CuCoNi2Al4 (Pmmm) | PBEsol | mean atomic volume 11.9 Å^3/atom
beta-Sn, at 1 GPa | PET-OMat-S (machine-learned potential) | mean atomic volume 27.8 Å^3/atom; vs observed: Sn (I41/amd) at ambient pressure: volume = 27.06 Å³/atom (298 K, diffraction)
AlB3As4 (Pmm2) | GFN1-xTB (tight binding) (remark: doubtful: it relaxed to a cell whose proportions differ from the given one's by over 8%) | mean atomic volume 17.7 Å^3/atom
Ti3Mo3C4Si2 (P3m1), +1.6% biaxial strain in the (0001) plane | PET-OMAD-S (machine-learned potential) | mean atomic volume 11.8 Å^3/atom
galena (PbS) (Fm-3m) | r2SCAN | mean atomic volume 26.6 Å^3/atom; vs observed: volume = 26.15 Å³/atom (diffraction)
Ni (Fm-3m), started as fcc | PBE | mean atomic volume 10.9 Å^3/atom; vs observed: volume = 10.94 Å³/atom (293 K, diffraction)
Si3GeSn2 (Imm2), -1% biaxial strain in the (001) plane | LDA | mean atomic volume 23.6 Å^3/atom
CdPbO2 (P4/mmm) | PBE | mean atomic volume 15.9 Å^3/atom
Ga2AlBN2As2 (P3m1) | WC | mean atomic volume 14.7 Å^3/atom
Ge3SiO8 (C2/m) | PBE | mean atomic volume 9.3 Å^3/atom
AuPSSe (R3m), at 3 GPa | PBEsol | mean atomic volume 19.9 Å^3/atom
Mn3Al (I4/mmm) | PBEsol | mean atomic volume 12.0 Å^3/atom
Hg4ZnTe5 (I-4m2) | LDA | mean atomic volume 32.2 Å^3/atom
InGa2B2P5 (I-4m2) | PBEsol | mean atomic volume 17.2 Å^3/atom
GaP (P-6m2), at 1.5 GPa | rev-vdW-DF2 | mean atomic volume 21.5 Å^3/atom; vs observed: GaP (F-43m) at ambient pressure: volume = 20.24 Å³/atom (diffraction)
Pt2PdNiSi4 (Pm) | SevenNet-0 (machine-learned potential) | mean atomic volume 14.5 Å^3/atom
BiSbSe2Cl2 (P21/m) | PBE+D3(BJ) | mean atomic volume 27.1 Å^3/atom
spinel Co3S4, +1% biaxial strain in the (001) plane | PBE | mean atomic volume 14.5 Å^3/atom; vs observed: unstrained Co3S4 (Fd-3m): volume = 14.91 Å³/atom (diffraction)
Ho3Co3As5 (C2/m) | PBE | mean atomic volume 18.5 Å^3/atom
NaSbTe2 (R-3m) | BLYP | mean atomic volume 34.7 Å^3/atom
Ag2PdBr4 (P4/mmm) | PBEsol | mean atomic volume 24.8 Å^3/atom
SnWO5 (Pmn2_1), -3% uniaxial strain along [100] | PBE | mean atomic volume 14.4 Å^3/atom
LaFe3Si2 (P6/mmm), +2.4% biaxial strain in the (0001) plane | rSCAN | mean atomic volume 15.8 Å^3/atom
delta-NbN | PBE | mean atomic volume 10.8 Å^3/atom; vs observed: volume = 10.52 Å³/atom (diffraction)